Computed values

crystal, symmetry, case, functional, remark, result, experimental value
Ba2CuIrO6, "I4/m, No. 87", -, r²SCAN, -, net magnetic moment μ 0.00 Bohr magnetons per atom, -
Ce2PbH2, "I4/mmm, No. 139", -, r²SCAN, -, volume per atom 19.9 A^3/atom, -
Ca3InN, Pm-3m, (100) surface, r²SCAN, -, E_surf 0.68 J m-2, -
stannite Cu2CdSiTe4, "I-42m, No. 121", -, r²SCAN, -, bulk elastic modulus 54 GPa, -
SrPd2As2, I4/mmm, -, r²SCAN, -, ρ 7.52 g/cc; ΔE vs. competing phases 1 meV atom⁻¹; E_coh 3.99 eV/atom; N(E_F) 0.37 per eV per atom, -
Ba5La3Se8, "R-3m, No. 166", -, r²SCAN, -, formation energy from the elements -2.30 eV/atom, -
KAg2FeV2O8, "P-3, No. 147", -, r2SCAN+U, -, maximum local magnetic moment 4.03 Bohr magnetons; saturation magnetisation μ_0M_s 0.00 T; E(lowest non-FM order) − E(FM) -1 meV per magnetic atom, "ordered moment = 3 μB (for Fe, 1.5 K, neutron powder diffraction)"
Y3Ir4Ge13(210) slab, "Pm-3n, No. 223", -, r²SCAN, perhaps lowered by a distortion, E_surf 1.09 J m-2, -
Cd4BeTe5, Imm2, -, r2SCAN+rVV10, -, formation energy from the elements -0.48 eV/atom, -
CdGa4As4S, "R3m, No. 160", -, HSE06+D3, -, calculated bandgap energy 1.47 eV, -
PbZrO4, "P2/c, No. 13", -, GGA-PBEsol, -, bulk elastic modulus 140 GPa, -
LiAu7Al2, I4/mmm, (316) surface, r²SCAN, -, E_vac − E_F 4.58 eV, -
Ti2Cr4Si5, Ibam, -, r²SCAN, -, volume per atom 12.7 A^3/atom, -
CoIn2, "Fddd, No. 70", -, GGA-PBEsol, -, volume per atom 17.7 A^3/atom, volume = 18.46 Å³/atom (diffraction)
orthorhombic CaHfO3, "Pnma, No. 62", -, r²SCAN, -, formation energy from the elements -3.65 eV/atom, formation enthalpy = -433 kcal/mol (298 K)
PrCoSi, "P4/nmm, No. 129", -, r²SCAN, -, formation energy from the elements -0.63 eV/atom, -
Nb3Se2(001) slab, "I4/mmm, No. 139", -, r2SCAN+rVV10, -, E_vac − E_F 4.05 eV, -
NaInO2(10-14) slab, "R-3m, No. 166", -, r²SCAN, -, valence band maximum below the vacuum level 5.27 eV, -
Cr5Ga, "P-3m1, No. 164", -, r²SCAN, -, maximum local magnetic moment 2.61 Bohr magnetons; saturation magnetisation μ_0M_s 0.44 T; absolute spin polarisation at the Fermi level 100 %, -
wurtz-stannite Cu2CdSiS4(010) slab, -, -, r2SCAN+rVV10, -, valence band maximum below the vacuum level 5.32 eV, -
Y4Pd15Bi, "P4/mmm, No. 123", -, r²SCAN, -, net magnetic moment μ 0.00 Bohr magnetons per atom, -
ordered SrSe0.25S0.75(31-1) slab, "C2/m, No. 12", -, r²SCAN, -, valence band maximum below the vacuum level 4.74 eV, -
ordered ZnSiAs1.5P0.5, "C2, No. 5", -, HSE, -, calculated smallest direct gap 1.80 eV; ρ 4.38 g/cc; ΔE vs. competing phases 4 meV atom⁻¹, -
MgMnTi2O6, "R3, No. 146", -, spin-polarised G₀W₀@HSE06 (with r2SCAN+U's spin-orbit coupling added), -, "conduction band edge spin splitting (HSE06+G0W0 with SOC) 0.00 eV; E_g (HSE06+G0W0+SOC) 4.25 eV; energy of the lowest unoccupied d state above the CBM (G0W0 on HSE06, with SOC) 0.00 eV", -
PrCo4As12, "Im-3, No. 204", -, r²SCAN, -, ρ 7.30 g/cc; ΔE vs. competing phases 110 meV atom⁻¹; N(E_F) 0.39 per eV per atom, -
Al2SiTe, "I-42d, No. 122", -, r²SCAN, -, ρ 3.29 g/cc; ΔE vs. competing phases 37 meV atom⁻¹; E_coh 3.73 eV/atom, -
Al4(P2S6)3, "C2, No. 5", -, "diffusion Monte Carlo on cohesion (with LDA's fixed nodes, against r2SCAN+rVV10)", -, cohesive energy correction ΔE_coh from diffusion quantum Monte Carlo -0.17 eV/atom, -
Ti3GeO8, "Cmmm, No. 65", -, r²SCAN, -, bulk elastic modulus 239 GPa, -
BaLa3MgAlO8, "Amm2, No. 38", -, HSE, -, formation energy from the elements -3.23 eV/atom, -
HfNiGa, "P-62m, No. 189", -, r²SCAN, -, volume per atom 15.1 A^3/atom, -
Fe10AlB3(100) slab, "Fm-3m, No. 225", -, r²SCAN, -, E_surf 2.54 J m-2, -
Nd2NiMnO6, P21/c, -, r2SCAN+U, -, bulk elastic modulus 176 GPa, -